Computed values

Compound  Symmetry  System  measured  Functional  Remark  Result
WSi5C6  P3m1, #156  -  -  vdW-DF-cx  -  density of states within about 0.4 eV of the Fermi energy 0.180 states/eV per atom
Ir2SrSi2  I4/mmm, #139  -  -  hybrid DFT (HSE06)  -  calculated bandgap energy 0.00 eV
IrAsO4  I41md, #109  -  -  DFT (r2SCAN)  -  net spin moment 0.00 μB per atom
Pt2RhSc  P4/mmm, #123  -1% uniaxial strain along [100]  -  OFR2  -  cell volume per atom 15.2 Å³/atom
PtIrNb6  Pm-3, #200  -  -  TASK  -  density of states within about 0.4 eV of the Fermi energy 0.802 states/eV per atom
Sn2CuIn  P4/mmm  -  -  DFT (r2SCAN)  -  calculated bandgap energy 0.00 eV
kesterite CuLi2PS4  -  -  -  DFT-PBEsol  -  c13 42.31 GPa; c33 61.93 GPa; c44 30.45 GPa; vL (polycrystal) 5.251 km s⁻¹
Zr2SnS6  C2/m  -  -  hybrid DFT (HSE06)  -  calculated bandgap energy 1.50 eV
Ra4TeSeF4  Cmmm, #65  -  -  hybrid DFT (HSE06)  -  cell volume per atom 28.0 Å³/atom
Al2GaPAs2  I-4m2, #119  -  -  PET-MAD-S 1.6 (machine-learned potential)  -  shear modulus (VRH average) 42.02 GPa; VRH Young's modulus 104.9 GPa; c11 133.4 GPa; c12 24.41 GPa; c13 50.79 GPa; c33 106.6 GPa
AuTaF6  P42/mcm  -  -  mBEEF  -  formation enthalpy -2.63 eV per atom
Ga5InBAs7  R3m, #160  -  -  HISS  -  calculated bandgap energy 0.42 eV
GaAgZr4  I422, #97  -  -  PET-OMat-S (machine-learned potential)  without LO-TO splitting  highest-frequency Γ mode without LO–TO splitting 232 cm⁻¹
Na3HCl2  P-3m1  -  -  DFT-PBEsol  without LO-TO splitting  highest-frequency Γ mode without LO–TO splitting 686 cm⁻¹
Ti3InN  Pm-3m  +4.5% uniaxial strain along [001]  -  MACE-MPA-0 (machine-learned potential)  -  total energy per atom referenced to zero strain 13.08 meV per atom; tension-positive uniaxial stress 6.274 GPa
ordered Pb2ZnSe2.5Te0.5  P-3m1, #164  -  -  MACE-MPA-0 (machine-learned potential)  -  shear modulus (VRH average) 9.54 GPa; VRH Young's modulus 26.86 GPa; c11 54.52 GPa; c12 47.03 GPa; c13 39.42 GPa; c33 76.92 GPa
MoSiGe  P3212, #153  at 6 GPa  -  hybrid DFT (HSE06)  without LO-TO splitting  highest-frequency Γ mode without LO–TO splitting 384 cm⁻¹
ZnCd2BeS4  R3m, #160  -  -  DFT-PBEsol  -  θD from elastic constants 287.0 K
MoSi2-type PdTi2  I4/mmm, #139  -  volume = 16.00 Å³/atom (diffraction)  EAM (force field)  -  cell volume per atom 17.2 Å³/atom
HfSnS2Se2  Pm  -  -  rev-vdW-DF2  -  bulk modulus B0 32 GPa
Al3PtLa2  R-3m, #166  -  -  DFT-PBEsol  -  calculated bandgap energy 0.00 eV
BiSAt  P21/m, #11  +1.5% uniaxial strain along [100]  -  PET-MAD-S 1.6+D3(BJ) (machine-learned potential)  without LO-TO splitting  highest-frequency Γ mode without LO–TO splitting 250 cm⁻¹
ordered SnS0.5Se1.5  P-3m1, #164  on the lattice of Pt2SSe3  -  DFT (r2SCAN)  doubtful: the gap is so narrow that the bands may be crossed or inverted  calculated bandgap energy 0.07 eV
W3S8O  Cmmm, #65  -  -  GFN1-xTB (tight binding)  -  density of states within about 0.4 eV of the Fermi energy 0.486 states/eV per atom
CaBaOS  P63mc, #186  -  -  DFT (r2SCAN)  -  calculated bandgap energy 3.78 eV
beta-hafnium nitride chloride  -  -  -  PET-MAD-S 1.6 (machine-learned potential)  -  formation enthalpy -2.15 eV per atom
ReTiSSe3  P3m1, #156  -  -  DFT-PBEsol  -  calculated bandgap energy 0.00 eV
ditantalum silicide (Ta2Si)  P-3m1, #164  -2% biaxial strain in the (10-10) plane  -  hybrid DFT (HSE06)  without LO-TO splitting  highest-frequency Γ mode without LO–TO splitting 445 cm⁻¹
BiLuRb2S4  P2/m, #10  at 4 GPa  -  PET-OMat-S (machine-learned potential)  -  cell volume per atom 25.8 Å³/atom
AlTlMgSeTe3  P1, #1  -  -  r2SCAN+D3(BJ)-ATM  -  harmonic average of the effective mass of holes over crystal directions 0.279 m₀
Rh2YGeAs  I4mm, #107  -  -  MACE-MPA-0 (machine-learned potential)  -  bulk modulus B0 124 GPa
ordered BeCd0.5Zn0.5S2  P3m1, #156  -  -  DFT-PBEsol  without LO-TO splitting  highest-frequency Γ mode without LO–TO splitting 604 cm⁻¹